First-principles data

hybrid DFT (HSE06) run on Na2HgI4 in P-4m2 finished: mean atomic volume = 45.5 Å^3/atom
r²SCAN+rVV10 run on Tl2Cu2SiS4 in #72 finished: total magnetic moment per atom = 0.00 Bohr magnetons per atom
DFT (r2SCAN) run on sodium lithium palladium telluride NaLiPdTe2 in #36 finished: enthalpy of formation = -0.79 eV/atom
hybrid DFT (HSE06) run on NaBeF3 in P212121 finished: calculated E_g^dir = 9.69 eV
r²SCAN+rVV10 run on CuMg2I5 in Cmcm finished: density ρ = 4.63 g/cm3, ΔE vs. competing phases = 36 meV atom⁻¹, cohesive energy = 2.81 eV/atom
DFT (r2SCAN) run on Heusler Co2FeSi finished: mean atomic volume = 11.0 Å^3/atom
r²SCAN+D4 run on LiGe2Cl3 in #164 finished: m*_DOS,e = 0.32 mₑ, closest approach in energy of the next band to the lowest conduction band in the vicinity of the CBM = 0.00 eV, smallest principal value of the conduction-band effective mass tensor = 0.05 mₑ, interband spacing to the next-higher band at the electron band edge = 0.00 eV, hole DOS mass = 1.51 mₑ, minimum VB1–VB2 splitting over states near the VBM = 0.00 eV
DFT (r2SCAN) run on ZnV2TeO8 in P-4 finished: total magnetic moment per atom = 0.00 Bohr magnetons per atom
DFT (r2SCAN) run on magnesium zirconium sulfide MgZrS2 in #123 finished: lowest plasma energy ħω_p over all polarisations = 1.86 eV, integrated solar absorptance A_sol of an optically flat surface = 39 %, quasi-static Q_LSPR (−ε_1/ε_2) at 633 nm = 1.05, 633 nm reflectivity = 61 %, visible light transmittance of a film 10 nm thick = 66 %, ΔR between polarizations at 633 nm = 6 points
PBEsol, at 300 K with vibrations run on magnesium iridium zinc boride Mg2Ir5ZnB2 in #127 finished: V(300 K) from PBEsol including phonons = 12.88 Å^3/atom
HSE06+D3 run on C4H5O2N3 in #1 finished: total magnetic moment per atom = 0.00 Bohr magnetons per atom
linear response in PBEsol run on zirconium copper antimonide Zr2CuSb3 in #115 finished: electron-phonon interaction constant λ = 0.45
PBEsol with the coupling to phonons run on calcium iridium phosphide CaIrP in #198 finished: Sommerfeld coefficient = 1.81 mJ/(mol K²)
a learned potential, quasi-harmonic to first order, on a structure that the potential relaxed and DFT didn't run on Ni3Si7P10 in #25 finished: MLIP-predicted CLTE at T = 300 K, averaged over the three axes = 3.6 ppm/K, MLIP-predicted mean CLTE, 300 K to 1000 K = 4.7 ppm/K, average Grüneisen parameter at 300 K from a machine-learning potential = 0.62, thermal pressure coefficient at 300 K from a machine-learning potential = 1.21 MPa/K, α_a(300 K) from a machine-learned interatomic potential = 2.3 ppm/K, b-axis CTE at 300 K (ML potential) = 3.6 ppm/K
Boltzmann equation in PBEsol run on rhombohedral LaAlO3, temperature: 300 finished: directionally averaged lattice thermal conductivity κ_l at 300 K from the phonon BTE with PBEsol force constants = 7.73 W/m·K; vs measured: thermal conductivity = 11.5 W/(m K) (295 K, dc heated bar)
DFT (r2SCAN) run on Li2BeGeO4 in #31 finished: enthalpy of formation = -2.35 eV/atom